First-principles data

## LiAgCl$_{2}$ (space group R$\bar{3}$m), neutral native Cl interstitial ($\mathrm{Cl_{i}}$), 28-atom supercell
PBEsol results
largest displacement of a host atom: 1.624 Å

## Pb$_{3}$GeTeSe$_{3}$ (space group Cm)
PET-MAD-S 1.6 (machine-learned potential) results
formation energy from the elements: -0.50 eV per atom

## Si, (111) facet, 15.7 Å thick hydrogen-passivated film
revPBE results
calculated smallest direct gap: 1.695 eV
measured: bulk Si (Fd-3m): smallest direct gap = 3.4 eV (298 K, at Γ)

## GeSb$_{2}$Se$_{4}$ (space group R3m), neutral Sb vacancy ($\mathrm{V_{Sb}}$) (site 2 of 2), 28-atom supercell, elemental reference states
rev-vdW-DF2 results
formation enthalpy: 1.06 eV

## ZrVSi (space group P4/nmm)
PBE results
formation energy from the elements: -0.77 eV per atom

## Ga2PAs (space group P3m1), neutral As vacancy, 36-atom cell
HSE03 results
remark: doubtful: the step to a band edge, which was taken from another method's bands, may not hold here
calculated maximum gap around the Fermi energy: 0.543 eV
calculated HOMO-LUMO gap: 0.000 eV
measured: undoped GaP0.5As0.5 (alloy, F-43m): band gap = 2.05 eV

## MoSeTe (space group P6$_{3}$mc), freestanding sheet, 1L nanosheet
HSE06@PBE results
remark: doubtful
valence band maximum below the vacuum level: 5.61 eV

## rock-salt LiI, (110) facet, thickness t = 4.3 Å
HSE06@PBE results
calculated E$_{gap}$: 4.78 eV
measured: bulk LiI (rock salt, Fm-3m): band gap = 6.1 eV (mostly low-temperature values)

## RuNi$_{2}$AgAl$_{4}$ (space group P4/mmm), Li dopant on an Ag site ($\mathrm{Li_{Ag}}$), 1 out of 4
PET-OMAD-S (machine-learned potential) results
energy of substitution: -0.37 eV

## In$_{3}$YN$_{4}$ (space group P2$_{1}$/m)
optB88-vdW results
remark: doubtful: it includes the strain energy of another functional's geometry
formation energy from the elements: -0.54 eV per atom

## spinel MgIn2O4 (space group Fd-3m), neutral In vacancy, 28-atom cell
r2SCAN results
mean outward displacement of first-shell atoms from the defect site: 0.206 Å
largest displacement of a host atom: 0.247 Å

## Cu$_{3}$Ni (space group Pm$\bar{3}$m)
PBE results
density ρ: 8.885 g/cc
mean distance to the closest neighbouring atom: 2.545 Å
unit cell dimension a: 3.598 Å
average nearest-neighbor distance around Ni (CN = 12): 2.545 Å
average nearest-neighbor distance around Cu (CN = 12): 2.545 Å

## Cs2CoS2 (space group Ibam)
PBE results
formation energy from the elements: -0.78 eV per atom

## MoN (space group P6$_{3}$/mmc), (11$\bar{2}$0) facet, thickness t = 7.1 Å
PBE results
γ$_{surf}$: 2.30 J/m²

## Si$_{2}$GeSn (space group P3m1), Ga dopant on a Si site ($\mathrm{Ga_{Si}}$) (next to 1 Si and 3 Sn), 1 out of 18
PBE results
unit cell dimension a: 4.108 Å
cell length c: 6.815 Å
mean dopant–neighbour distance over the 4 closest atoms: 2.544 Å
relative change in mean atomic volume: 0.057 %

## Ni$_{2}$GeNb (space group Pmmn), (100) facet, thickness t = 8.0 Å
PBEsol results
remark: doubtful: it includes the strain energy of another functional's geometry
γ$_{surf}$: 2.40 J/m²

## Mn3Sn (space group P63/mmc)
RPBE results
highest spin moment of any atom: 1.758 μ_B
measured: ordered moment = 3 μB (for Mn, by neutron diffraction)

## Ag$_{2}$CuSn (space group Pmm2), Ga dopant on a Sn site ($\mathrm{Ga_{Sn}}$) (site 1 of 2), Ga doping level: 12.5%
PBE results
DOS within ~0.4 eV of E$_{F}$: 0.277 states/eV per atom

## HfZrN$_{2}$ (space group P$\bar{6}$m2), (11$\bar{2}$0) facet, thickness t = 4.8 Å
PBE results
DOS within ~0.2 eV of E$_{F}$: 0.665 states/eV per atom

## AlBN$_{2}$ (space group P3m1), (11$\bar{2}$0) facet, thickness t = 7.1 Å
HSE06@PBE results
conduction band minimum below the vacuum level: 2.19 eV

## SiC (space group P$\bar{6}$m2), (11$\bar{2}$0) facet, thickness t = 10.8 Å
HSE03 results
valence band maximum below the vacuum level: 5.38 eV
measured: SiC (phase not stated): ionisation energy = 6.5 eV (approximate value)

## Hg$_{2}$TeS (space group P$\bar{4}$m2)
PET-OMat-S (machine-learned potential) results
compression modulus: 41 GPa

## molybdenum rhenium sulfide (Mo3ReS8) (space group Pmm2), S-site Se (site 1 of 4), on 1 of 16 sublattice sites
PBE results
DOS within ~0.4 eV of E$_{F}$: 0.205 states/eV per atom

## MnCoIn$_{2}$ (space group P4/mmm)
PBEsol results
calculated E$_{gap}$: 0.00 eV